[HSE06] scheelite-type KReO4: calculated band gap = 5.9 eV
[r2SCAN+rVV10] ScBr3 [R-3]: calculated band gap = 3.3 eV [lab value: optical gap = 3.5 eV (p to d band edge, approximate, optical absorption)]
[HSE06] NaSrPtH3 [P6_3/mmc]: calculated band gap = 1.4 eV
[r2SCAN+rVV10] RbTl3Br4 [Pm-3m], no spin: calculated band gap = 2.4 eV
[HSE06] Hg2HfF8 [Cc]: calculated band gap = 4.4 eV
[HSE06] Li3RhO3 [P-31c]: calculated band gap = 3.2 eV
[r2SCAN+rVV10] SiAs2 [Fmm2]: calculated band gap = 0.0 eV
[GW (G0W0 from r2SCAN)] La2ThGeSe3 [Cc], start: r²SCAN: calculated band gap = 0.6 eV
[r2SCAN+rVV10] KTlMnCl6 [Pc]: calculated band gap = 0.8 eV
[r2SCAN] Mn3CP [Cmcm]: calculated band gap = 0.0 eV
[DD-r2SCANH with spin-orbit coupling] NaCuS [P4/nmm]: calculated band gap = 2.1 eV
[PBE] NaBiO2 [C2/c]: calculated band gap = 1.2 eV
[DD-r2SCANH with spin-orbit coupling] InGaS3 [Cmc21]: calculated band gap = 3.3 eV [lab value: InGaS3 (P61): band gap = 2.73 eV (imaging spectroscopic ellipsometry)]
[DD-r2SCANH with spin-orbit coupling] TlPt2S3 [P-3m1]: calculated band gap = 1.1 eV
[HSE06] ScBeCF [P-3m1]: calculated band gap = 2.3 eV
[HSE06] rhombohedral perovskite BiAlO3: calculated band gap = 4.1 eV
[HSE06] AuSeBr [P2_1/c]: calculated band gap = 1.6 eV
[HSE06] Li7N2F [C2]: calculated band gap = 2.0 eV
[PBE] SrB2Se4 [Cccm]: calculated band gap = 1.8 eV
[HSEsol] Cu2PdCl4 [P1], no spin: calculated band gap = 1.5 eV
[HSE06] Cs2KCuF6 [Fm-3m]: calculated band gap = 4.3 eV
[PBE0] SrHg3F8 [Pm-3m]: calculated band gap = 4.4 eV
[r2SCAN+U] Cs4Co3FeO8 [Cm]: calculated band gap = 1.6 eV
[r2SCAN] U2BN [Cmcm]: calculated band gap = 0.0 eV
[HSE06] Li2BaHfSi2O8 [P312]: calculated band gap = 4.0 eV
[r2SCAN] LiZr3Sb5 [P63/mcm]: calculated band gap = 0.0 eV
[r2SCAN] UAu5 [F-43m]: calculated band gap = 0.0 eV
[r2SCAN+rVV10] Ra2TiTcO6 [Amm2]: calculated band gap = 1.4 eV
[DD-r2SCANH with spin-orbit coupling] Cs2SiH2Br4 [I4/mmm]: calculated band gap = 6.4 eV
[r2SCANh] Al2AsP [I-42d]: calculated band gap = 2.3 eV
[r2SCAN] TlCu4Se3 [P4/mmm]: calculated band gap = 0.0 eV
[HSE06] KBa4Bi3O [I4/mcm]: calculated band gap = 1.3 eV